Simulation summary

formula  space group  case  functional  bulk modulus [GPa]  expt.
BaMg2SeS2  Immm  -  PBEsol  54  -
tetragonal Ti2N2O  I4/mmm  -  PET-MAD-S 1.6 (machine-learned potential)  162  -
orthorhombic Be3SO2  Cmc21  -  rVV10  154  -
monoclinic Fe2CoNi5 intermetallic  P2/m  -  EAM (force field)  160  -
wolframite indium orthoniobate  -  -  PET-OMAD-S (machine-learned potential)  168  bulk modulus 179 GPa (powder, synchrotron X-ray diffraction under pressure)
trigonal PbGe9Si2  P3m1  -  PBEsol  65  -
cubic AuCu4Sn intermetallic  F-43m  -  HSE06  112  -
orthorhombic Ag3Y6Al2In intermetallic  Immm  -  PBEsol  71  -
orthorhombic ordered Hg0.25Mg0.75Se0.25Te0.75  Amm2  -  MACE-MPA-0 (machine-learned potential)  37  -
tetragonal barium gallium aluminum sulfide BaGaAlS4  P4/nbm  -  PET-OMat-S (machine-learned potential)  30  -
monoclinic Sr6Te4SSe  C2/m  -  PET-OMAD-S (machine-learned potential)  38  -
orthorhombic ordered TaW0.5Mo0.5P2  Pmm2  -  MACE-MPA-0 (machine-learned potential)  219  -
rhombohedral Sn8Si7C  R3m  -  PET-OMAD-S (machine-learned potential)  61  -
tetragonal Ti4IrAu intermetallic  P4/mmm  -  PET-OMat-S (machine-learned potential)  145  -
Y2ZnGeO6  R3  -  LDA  140  -
rock-salt barium monoxide  Fm-3m  at 8 gigapascals  AFQMC  114  BaO (Fm-3m) at ambient pressure: bulk modulus 72 GPa (powder)
HgSbOSe  C2  -  PBEsol  28  -
cubic ScNbFe4 intermetallic  F-43m  -  PET-OMat-S (machine-learned potential)  139  -
K3BiTe4  I-43m  -  PET-OMat-S (machine-learned potential)  12  -
tetragonal NbW3 intermetallic  P4/mmm  -  PET-OMAD-S (machine-learned potential)  258  -
tetragonal ordered Rb0.5K0.5LiSe  P4mm  -  LDA  29  -
rhombohedral yttrium iridium hydride YIrH6  R-3m  -  HSE06  85  -
tetragonal rubidium lithium selenide RbLiSe  P4/nmm  with the lattice vectors of KLiSe  PET-OMat-S (machine-learned potential)  31  -
monoclinic Ta2Nb3W intermetallic  Cm  -  PET-MAD-S 1.6 (machine-learned potential)  127  -